Computed values

compound  symmetry  theory  remark  result  observed
Ti₂Sc₂NaO₄  P-3m1, no. 164  r²SCAN  -  E_f -2.72 eV per atom  -
strontium digermanide  Cmmm, no. 65  r²SCAN  -  magnetic moment 0.00 μB per atom  -
Cu₄Pt₅Sb  P-1, no. 2  r²SCAN  -  magnetic moment 0.00 μB per atom  -
Ti2Be17  R-3m  r²SCAN  -  mass density 2.48 g/cc; signed distance to the hull of all other phases (positive above) -36 meV per atom; atomisation energy per atom 4.10 eV per atom; electronic density of states at the Fermi level N(E_F) 0.19 per eV per atom  density 2.46 g/cm³ (rhombohedral, X-ray density)
Li7Mg2F11  P1  r²SCAN  -  magnetic moment 0.00 μB per atom  -
TiFeF₇  Imma, no. 74  r2SCAN+U  -  largest atomic magnetic moment 4.09 μB; saturation magnetic polarisation J_s 0.00 T; ferromagnetic stabilization energy relative to the lowest competing magnetic order -45 meV per magnetic atom  -
SbP₆Se₃  P1, no. 1  r2SCAN+D4  -  E_f -0.04 eV per atom  -
divanadium phosphide  P-62m, no. 189  r²SCAN  -  cell volume per atom 12.5 Å³/atom  -
PtTl₂Br₄  P4/mmm, no. 123  HSE  -  theoretical energy band gap 1.87 eV  -
cobalt dioxide  I-42d, no. 122  r2SCAN+U  -  mass density 2.63 g/cc  -
TlTaS3  Cmc21  r²SCAN  -  E_f -0.91 eV per atom  -
Tl₃BS₃  P2₁/m, no. 11  r2SCAN+rVV10  -  energy released on O₂ uptake 6.48 eV per molecule; relative mass taken up as O₂ in the first step 3.3 %  -
Zn₆Sm₂As₇  R-3m, no. 166  r²SCAN  4f moments left out  magnetic moment 0.00 μB per atom  -
Pd₈Se  Cmmm, no. 65  GGA-PBE  -  mass density 10.68 g/cc; signed distance to the hull of all other phases (positive above) 16 meV per atom; atomisation energy per atom 3.66 eV per atom; electronic density of states at the Fermi level N(E_F) 1.23 per eV per atom  -
RuLu₂LiO₆  P2₁/c, no. 14  a test of r2SCAN's magnetic order (no splitting calculated)  -  mean altermagnetic spin-splitting energy calculated with the HSE06 hybrid functional 0.000 eV  -
bismuth monotelluride  Fm-3m, no. 225  r2SCAN+rVV10  -  E_f -0.07 eV per atom  BiTe (P-3m1): formation enthalpy -34 kJ/mol (298 K, EMF of concentration cells)
SrCaAl4O8  Imm2  DD-r2SCANH with spin-orbit coupling  -  theoretical energy band gap 8.07 eV  -
Tc₆Li₈O₂₅  P1, no. 1  r²SCAN  -  net Bader charge of oxygen -0.92 e  -
LaAs₅  P2₁/m, no. 11  r²SCAN  -  E_f -0.59 eV per atom  -
Pt₃CdO₆  Cmmm, no. 65  r²SCAN  -  cell volume per atom 11.7 Å³/atom  -
RhNa₂O₃  C2/m, no. 12  r²SCAN  -  energy cost of O₂ loss 4.06 eV per molecule; first-step weight loss due to O₂ release 4.1 %  -
Dy2CoTiO6  P21/c  r²SCAN  -  mass density 7.79 g/cc; signed distance to the hull of all other phases (positive above) 14 meV per atom  -
SnCo₄Hf₃  P4/mmm, no. 123  r²SCAN  -  E_f -0.37 eV per atom  -
lithium sulphide  P6₃/mmc, no. 194  r²SCAN  -  cell volume per atom 14.1 Å³/atom  Li2S (Fm-3m): volume 15.62 Å³/atom (diffraction)